At the vdW-DF-cx level, K2NiF4-type Ba₂RuO₄ (#139) (remark: the magnetic order is undecided) shows a max. atomic moment of 0.46 μ_B, a net magnetization of 0.00 T, a spin polarization ratio at the Fermi energy (absolute value) of 0.00 % and an energy advantage of parallel spin alignment over the best alternative arrangement of -6 meV per magnetic atom.
According to r2SCAN+rVV10, ordered Ga₀.₅Al₀.₅N (#156) has a phonon thermal conductivity κph in the direction where it is highest, from the Boltzmann equation with r2SCAN at 300 K of 220.40 W/(m·K).
At the r2SCAN+rVV10 level, MgCd₂Se₃ (#44) shows a r2SCAN phonon thermal conductivity in the a direction at 300 K from Boltzmann transport theory of 5.61 W/(m·K), a κ_lat,b (300 K, BTE, r2SCAN) of 4.22 W/(m·K), a c-axis lattice thermal conductivity at 300 K from the Boltzmann transport equation with r2SCAN of 4.96 W/(m·K), a r2SCAN BTE mean free path Λ50 at 50% thermal conductivity accumulation at 300 K of 120.2 nm, a direction-averaged phonon thermal conductivity of the isotopically pure crystal at 300 K from the Boltzmann transport equation with r2SCAN of 5.02 W/(m·K) and a four-phonon scattering rate of heat-carrying phonons normalized to their total rate at 300 K (Boltzmann equation, r2SCAN functional) of 21.4 %.
According to HSE06, on the structure from r2SCAN+U, CaHoV₂O₆ (#4) has an optical dielectric constant of 5.46.
According to r2SCAN+rVV10, Bi2Ge2S5 (P-3m1) has a magnetic moment per atom of 0.00 μ_B/atom.
According to DFT-r2SCAN, RbLaO₂ (#166) has a theoretical density of 5.38 g/cm3, a formation energy ΔEcp relative to the most competing phases of -102 meV per atom and a cohesive energy per atom of 5.42 eV per atom.
According to r2SCAN+rVV10, tantalum diantimonide (TaSb₂) (#12) has a heat of formation of -0.19 eV per atom.
According to r2SCAN+rVV10, Cu2Al2Te3Se (C2) has a phonon thermal conductivity κph in the direction where it is highest, from the Boltzmann equation with r2SCAN at 300 K of 8.72 W/(m·K).
According to r2SCANh, La3SbO3 (C2/m) has a static k value of 26.1.
According to r2SCAN+rVV10, a (101)-oriented surface of ZnBe₂Se₃ (#9) has a specific surface energy of 0.64 J/m^2.
At the DFT-r2SCAN level, MgCuAs (#62) shows a magnetic moment per atom of 0.00 μ_B/atom.
At the DFT-r2SCAN level, double perovskite La₂NiPtO₆ shows a theoretical density of 8.38 g/cm3, a formation energy ΔEcp relative to the most competing phases of -18 meV per atom and a cohesive energy per atom of 5.91 eV per atom.
At the DFT-r2SCAN level, a (010)-oriented surface of FeCo₆Ga₅ (#65) shows a specific surface energy of 1.46 J/m^2.
According to DFT-r2SCAN, ZnBe3Te4 (P-43m) has a phonon thermal conductivity κph in the direction where it is highest, from the Boltzmann equation with r2SCAN at 300 K of 24.18 W/(m·K).
At the Boltzmann equation in PET-MAD, on a structure that the potential relaxed and DFT didn't level, Li2ZnSnSe4 (I-42m) (temperature: 300) shows a mean lattice thermal conductivity κL at 300 K (BTE, machine learning potential) of 10.36 W/(m·K), a BTE-calculated κ_latt in the direction of easiest heat flow at 300 K (ML interatomic potential) of 12.61 W/(m·K), a Boltzmann-transport lattice thermal conductivity κl along the poorest-conducting direction at 300 K from a machine-learned force field of 5.85 W/(m·K), a MLIP-based Boltzmann-transport lattice thermal conductivity anisotropy (highest/lowest direction) at 300 K of 2.16, a mean phonon thermal conductivity κph at 300 K for isotopically pure material (Boltzmann transport, machine-learned force field) of 10.93 W/(m·K) and an average fractional linewidth Γ/ω at T = 300 K from the phonon BTE with an ML potential of 1.07 %.
According to r2SCAN+rVV10, Cd2Ge2As3P (C2) has a r2SCAN phonon thermal conductivity in the a direction at 300 K from Boltzmann transport theory of 6.86 W/(m·K), a κ_lat,b (300 K, BTE, r2SCAN) of 7.31 W/(m·K), a c-axis lattice thermal conductivity at 300 K from the Boltzmann transport equation with r2SCAN of 7.29 W/(m·K), a r2SCAN BTE mean free path Λ50 at 50% thermal conductivity accumulation at 300 K of 219.8 nm, a direction-averaged phonon thermal conductivity of the isotopically pure crystal at 300 K from the Boltzmann transport equation with r2SCAN of 7.26 W/(m·K) and a four-phonon scattering rate of heat-carrying phonons normalized to their total rate at 300 K (Boltzmann equation, r2SCAN functional) of 13.0 %.
At the r2SCAN+rVV10 level, inverse perovskite Ba3PbO (Pm-3m) shows a theoretical density of 6.50 g/cm3, a formation energy ΔEcp relative to the most competing phases of -67 meV per atom, a cohesive energy per atom of 4.17 eV per atom and a DOS at EF of 0.02 per eV per atom.
At the DFT-r2SCAN level, a (111̄)-oriented surface of CuScAs₂O₇ (#5) (remark: may be polar) shows a specific surface energy of 0.67 J/m^2.
According to DFT-r2SCAN, Ba₄TiO₆ (#167) has a magnetic moment per atom of 0.00 μ_B/atom.
In the lab, GaAs (F-43m) shows a formation enthalpy of -87.8 kJ/mol, or -0.455 eV per atom (at 298 K, by tin solution calorimetry). According to DFT-HSE06, wurtzite GaAs (P63mc) has a heat of formation of -0.44 eV per atom.
At the DFT-r2SCAN level, ErNi2Ge2 (I4/mmm) shows a volume of 15.6 Å³/atom.
According to DFT-r2SCAN, Mg₁₆CdAl₁₂ (#217) has a theoretical density of 2.40 g/cm3, a formation energy ΔEcp relative to the most competing phases of 29 meV per atom, a cohesive energy per atom of 2.47 eV per atom and a DOS at EF of 0.31 per eV per atom.
At the DFT-HSE06 level, wurtzite magnesium telluride (wavelength: 193) shows a real part of the complex refractive index at 193 nm from HSE06 bands of 2.27 and a birefringence at 193 nm from the HSE06 band structure of 0.266.
Experiment gives KInSe2 (C2/c) a band gap of 2.71 eV (film, UV/visible spectroscopy). According to DFT-HSE06, KInSe2 (I-42d) has a theoretical bandgap energy of 2.26 eV.